{"compound": "Nb2Se3", "space_group": "P2_1/m", "expt.": "volume = 20.02 Å³/atom (diffraction)", "method": "HSE", "volume [Å³ per atom]": 20}
{"compound": "NbWMoS6", "space_group": "P3m1", "method": "GFN1-xTB (tight binding)", "remark": "doubtful: it relaxed to a cell whose proportions differ from the given one's by over 8%", "volume [Å³ per atom]": 17}
{"compound": "ZrPd6Ga", "space_group": "Amm2", "system": "under biaxial strain of +1% in the (001) plane", "method": "GGA-PBEsol", "volume [Å³ per atom]": 15}
{"compound": "ZnN6", "space_group": "C2", "system": "under biaxial strain of +0.8% in the (010) plane", "method": "GGA-PBEsol", "volume [Å³ per atom]": 14}
{"compound": "Ba3Sn2GeF18", "space_group": "R32", "method": "PET-MAD-S 1.6 (machine-learned potential)", "volume [Å³ per atom]": 17}
{"compound": "Hf4Pd", "space_group": "I4/mmm", "method": "GGA-PBEsol", "volume [Å³ per atom]": 20}
{"compound": "Ca3N2", "space_group": "C2/m", "method": "r²SCAN", "volume [Å³ per atom]": 17}
{"compound": "Hf4PbC2Se", "space_group": "P-6m2", "method": "HSE", "volume [Å³ per atom]": 17}
{"compound": "UPSe", "space_group": "P4/nmm", "system": "+2.4% strain applied along the [001] axis", "expt.": "unstrained UPSe (P4/nmm): volume = 21.30 Å³/atom (diffraction)", "method": "MACE-MPA-0 (machine-learned potential)", "volume [Å³ per atom]": 20}
{"compound": "BeTe", "space_group": "F-43m", "system": "+1.2% uniaxial strain along [110]", "method": "PET-MAD-S 1.6 (machine-learned potential)", "volume [Å³ per atom]": 23}
{"compound": "Au2Al", "space_group": "P6_3/mmc", "method": "r²SCAN", "volume [Å³ per atom]": 17}
{"compound": "NdNi4Cu", "space_group": "Cmmm", "method": "GGA-PBEsol", "volume [Å³ per atom]": 13}
{"compound": "MgSnCSe", "space_group": "Amm2", "method": "GGA-PBEsol", "volume [Å³ per atom]": 21}
{"compound": "ordered InTe0.5Se0.5", "space_group": "Fmmm", "system": "under biaxial strain of -0.75% in the (010) plane", "method": "r²SCAN", "volume [Å³ per atom]": 31}
{"compound": "Sc2Zr3Co2", "space_group": "C2/m", "method": "GGA-PBEsol", "volume [Å³ per atom]": 19}
{"compound": "V2PdAu", "space_group": "P4/mmm", "method": "LDA", "volume [Å³ per atom]": 14}